## TaAu5 [P-62m], (10-10) surface, 12.8 Å film
HSE12s results
calculated band gap: 0.0 eV

## AsClHg3S4 [P6_3mc], substitutional O on the Cl site, 1 in 4
HSE06 hybrid DFT results
calculated widest gap near the Fermi level: 1.067 eV
calculated gap between filled and empty levels: 1.067 eV
net spin moment of the cell: 1 μB
largest spin moment on one atom: 0.154 μB
measured: undoped AsClHg3S4 (P63mc): band gap = 2.41 eV (optical absorption)

## BrGaS [Pmn2_1]
r2SCAN+D3(BJ) results
electron effective mass: 0.36 electron masses

## Ag2Ba2S2Se [C2/m]
PBEsol+D3(BJ) results
remark: doubtful
hole mass (harmonic mean over directions): 0.582 m_e

## LiInS2 [Pna21], (100) surface, 6.9 Å film
HSE06 hybrid DFT results
electron affinity: 3.8 eV

## (110)-oriented Al2LuNi surface [Cmcm], 11.1 Å film
r2SCAN meta-GGA results
density of states within about 0.2 eV of the Fermi level: 0.537 states/eV per atom

## Ta2GaC MAX phase [P63/mmc], Lu substituting for Ta, 1 in 16
DFT (PBEsol) results
density of states within about 0.4 eV of the Fermi level: 0.344 states/eV per atom

## MoS2Te2W [R3m], substitutional Sb on the Mo site, 1 in 4
DFT (PBEsol) results
remark: doubtful: it includes the strain energy of another functional's geometry
substitution energy: 3.9 eV

## O6Pb3Sn [R-3], substitutional In on the Pb site (site 1 of 2), 16.7% In
SCAN+rVV10 results
net spin moment of the cell: 1 μB
largest spin moment on one atom: 0.112 μB

## Fe4Ni3Pt3V2 [I4/mmm]
DFT (PBEsol) results
density: 12.26 g/cm³
mean distance to the nearest neighbour: 2.569 Å
lattice constant a: 3.633 Å
lattice constant c: 22.30 Å
mean distance from Pt to its 12 nearest neighbours: 2.589 Å
mean distance from Ni to its 12 nearest neighbours: 2.589 Å

## Sc2FeIn [P4/mmm]
DFT-LDA results
calculated band gap: 0.0 eV

## ordered W0.375Mo0.625 [P4mm], substitutional Fe on the Mo site (site 2 of 4), 1 in 20
r2SCAN+rVV10 results
substitution energy: 0.7 eV

## (010)-oriented Al2CFe2La2 surface [C2/m], 4.2 Å film
BEEF-vdW results
remark: doubtful: it includes the strain energy of another functional's geometry
surface energy: 1.4 J/m²

## Hf2S5SeTi, substitutional Sb on the Hf site (next to 6 S) in a sheet, 25% Sb
TASK results
work function: 6.0 eV

## (110)-oriented BaScTe3 surface [C2/m], 11.0 Å film
TASK results
ionization energy: 4.0 eV

## AgNbRb2S4 [Fddd]
r2SCAN meta-GGA results
volume: 30 Å³ per atom
measured: volume = 29.60 Å³/atom (diffraction)

## SrPd4Al8 [C2/m], neutral Pd-on-Al antisite (10-fold site), 26-atom cell
r2SCAN meta-GGA results
mean outward shift of the defect site's first shell of neighbours: -0.023 Å
largest shift of a host atom: 0.174 Å

## (010)-oriented In3PSb2 surface [Cm], 6.7 Å film
DFT (PBEsol) results
surface energy: 0.5 J/m²

## (11-20)-oriented N2TeZr2 surface [P6_3/mmc], 5.5 Å film
DFT-LDA results
ionization energy: 5.6 eV

## Pt2Se3Te [Pm], sheet, 2 layers
rVV10 results
cleavage energy: 0.6 J/m²

## LaO4Ta [Cmc2_1], substitutional Mo on the La site, 1 in 4
HSE06 hybrid DFT results
remark: doubtful: differences from other cells or methods may come from unequal k-meshes, smearings or other settings
largest spin moment on one atom: 1.870 μB

## Hf2SnSe5Te [Cm], sheet, 1 layer
MS-PBEl results
remark: doubtful
electron affinity: 5.3 eV

## Mg3Si2 [P4/mbm]
r2SCAN meta-GGA results
lattice constant a: 6.886 Å
lattice constant c: 4.014 Å

## Cu6GeSc2 [C2/m]
r2SCAN meta-GGA results
density: 6.994 g/cm³
mean distance to the nearest neighbour: 2.446 Å
lattice constant a: 8.535 Å
lattice constant b: 5.253 Å
lattice constant c: 5.835 Å
β of the conventional cell: 99.18 °

## Ga3InP3Sb [Cm]
r2SCAN meta-GGA results
lattice constant a: 7.021 Å
lattice constant b: 4.057 Å
lattice constant c: 13.51 Å
density: 4.723 g/cm³
mean distance to the nearest neighbour: 2.423 Å
mean distance from Ga to its 4 nearest neighbours: 2.477 Å

## KAs4O6Br [P6/mmm], Cd substituting for As, 1 in 12
HSE06 hybrid DFT results
remark: doubtful: it includes the strain energy of another functional's geometry
substitution energy: 2.6 eV

## (100)-oriented CrTi5 surface [Cmmm], 8.9 Å film
SG4 results
work function: 4.0 eV

## In4Ga4P3As5 [Pm], Bi substituting for As (site 3 of 5), 1 in 10
DFT (PBEsol) results
substitution energy: 1.1 eV

## BiPSc2 [R3m], neutral Bi self-interstitial, 28-atom cell, from the pure elements
HSE06 hybrid DFT results
remark: doubtful: it includes the strain energy of another functional's geometry
formation energy: 1.1 eV

## Mg3Pd4Sb [R-3m], neutral Mg vacancy defect (8-fold site), 32-atom cell
r2SCAN meta-GGA results
density of states within about 0.4 eV of the Fermi level: 0.317 states/eV per atom

## K2NaTa3O9 [P-3m1], neutral O vacancy (5-fold site), 45-atom cell
HSE06 hybrid DFT results
calculated widest gap near the Fermi level: 3.774 eV
calculated gap between filled and empty levels: 0.000 eV

## Nb3Si2 [P4/mbm], substitutional Ag on the Si site, 1 in 12
vdW-DF3-opt1 results
density of states within about 0.4 eV of the Fermi level: 0.546 states/eV per atom